First-principles data

Crystal; Space group; System; Functional; Calculated energy band gap [eV]; experiment
NbSi₄Ti; F222; -2.25% equibiaxial strain in (001); r2SCAN; 0.00; -
Mg₂O₇Zn₅; R3m; -; LDA; 0.91; -
silicon(IV) selenide (SiSe₂); I-42d; keeping the SiS₂ lattice; HSE06+D3(BJ); 2.66; unstrained SiSe2 (phase not stated): band gap 2.4 eV
GeSi3O8; Immm; -1.5% uniaxial strain along [010]; HSE06; 6.05; -
GePtSiV; Pm; -3% equibiaxial strain in (001); rev-vdW-DF2; 0.00; -
orthorhombic silicon(IV) sulfide; Ibam; -; PBEsol0; 4.40; -
Cd2SnMgO4; Pmm2; -0.8% biaxial strain in the (001) plane; rev-vdW-DF2; 0.86; -
wurtzite cadmium(II) sulfide; -; -; WC; 1.05; band gap 2.45 eV (wurtzite)
ordered Cd₀.₂₅Zn₀.₇₅O; P3m1; -0.75% equibiaxial strain in (0001); PBE; 0.16; Cd0.25Zn0.75O (alloy, P63mc): band gap 2.46 eV (film, near-band-edge luminescence)
vacancy-ordered double perovskite cesium hexachlorotellurate(IV); Fm-3m; +2% equibiaxial strain in (001); HSE06@PBE; 3.43; unstrained Cs2TeCl6 (Fm-3m): optical gap 2.51 eV (powder, optical absorption edge)
BiSb3Se6; -; sheet; HSE06; 1.82; -
Sr2RuTaO6; P4/mmm; +1.5% uniaxial strain along [110]; PBEsol; 0.00; -